Calculated properties

KSbO<sub>3</sub> [R-3, rhombohedral] was studied in PET-OMAD-S (machine-learned potential), where its volume equals 15.5 Å³ per atom. Experimentally, it has a volume of 15.11 Å³/atom (diffraction).